First-principles data

SnSiO₄ (Cmmm, No. 65) was studied in r²SCAN+rVV10, where its atomic volume equals 9.8 Å^3/atom.
Within PET-OMAD-S (machine-learned potential), SnSiGe₂ (I4̄2d, No. 122) is found to have an atomic volume of 24.5 Å^3/atom.
Within SevenNet-l3i5 (machine-learned potential), Ag₄Al₃GaO₈ (R3̄m, No. 166) is found to have an atomic volume of 11.7 Å^3/atom.
Within PBEsol, Li₂SiGeTa₂O₁₀ (C2, No. 5) is found to have an atomic volume of 12.3 Å^3/atom.
Within PBEsol, AgInBi (Imm2, No. 44) is found to have an atomic volume of 24.1 Å^3/atom.
Mn₉InGa₂ (P6̄2m, No. 189) was studied in PBEsol (remark: doubtful), where its atomic volume equals 11.8 Å^3/atom.
As measured, SnO2 (P42/mnm) has a volume of 11.97 Å³/atom (diffraction). Within PBEsol, tin(IV) oxide (SnO₂) (P3₂21, No. 154) is found to have an atomic volume of 16.4 Å^3/atom.
Pt₂CdGa₃ (Pn3̄m, No. 224) was studied in PBEsol, where its atomic volume equals 18.4 Å^3/atom.
Within PBE+D3, BiTeCl (P63mc) is found to have an atomic volume of 33.5 Å^3/atom.
Within PET-OMAD-S+D3(BJ) (machine-learned potential), AlB₅N₆ (P6̄2m, No. 189) is found to have an atomic volume of 9.2 Å^3/atom.
Measurements on SrTiO3 (Pm-3m) find a volume of 11.85 Å³/atom (diffraction). Within rigid-ion Morse (force field), strontium titanium trioxide (SrTiO₃) (R3m, No. 160) (remark: doubtful) is found to have an atomic volume of 12.1 Å^3/atom.
TaNbN₂ (P6̄m2, No. 187) was studied in PET-OMAD-S (machine-learned potential), where its atomic volume equals 10.7 Å^3/atom.
Within MACE-MPA-0 (machine-learned potential), Sn3SiGe2O12 (P2) is found to have an atomic volume of 16.4 Å^3/atom.
Pt₂GeSi (Pmc2₁, No. 26) was studied in PBE, where its atomic volume equals 16.2 Å^3/atom.
Within MACE-MPA-0 (machine-learned potential), PtNiGe₂ (Pmn2₁, No. 31) is found to have an atomic volume of 15.4 Å^3/atom.
B3 aluminum monophosphide was studied in PBE, where its atomic volume equals 20.9 Å^3/atom.
Within r2SCAN, hafnium titanate (HfTiO₄) (C2/m, No. 12) is found to have an atomic volume of 13.1 Å^3/atom.
WAlN₂ (P3m1, No. 156) was studied in SevenNet-0 (machine-learned potential), where its atomic volume equals 11.6 Å^3/atom.
Sc₃GaAl₄N₈ (R3̄m, No. 166) was studied in PBE, where its atomic volume equals 9.8 Å^3/atom.
Rb₂Mg₂Br₃I₃ (P6̄m2, No. 187) was studied in PBEsol, where its atomic volume equals 35.7 Å^3/atom.
In₂SbAs (P4̄m2, No. 115) was studied in PET-OMat-S (machine-learned potential), where its atomic volume equals 33.0 Å^3/atom.
Experiment gives CuGaS2 (I-42d) a volume of 18.72 Å³/atom (diffraction). Within PET-OMat-S (machine-learned potential), chalcopyrite copper thiogallate (I4̄2d, No. 122) is found to have an atomic volume of 19.1 Å^3/atom.
In experiments on MgSb2O6 (P42/mnm), the volume is 10.97 Å³/atom (diffraction). Within SevenNet-l3i5 (machine-learned potential), trirutile magnesium antimonate is found to have an atomic volume of 11.6 Å^3/atom.
Within PBE, W₃Ta₃B₂P₂ (Amm2, No. 38) is found to have an atomic volume of 13.4 Å^3/atom.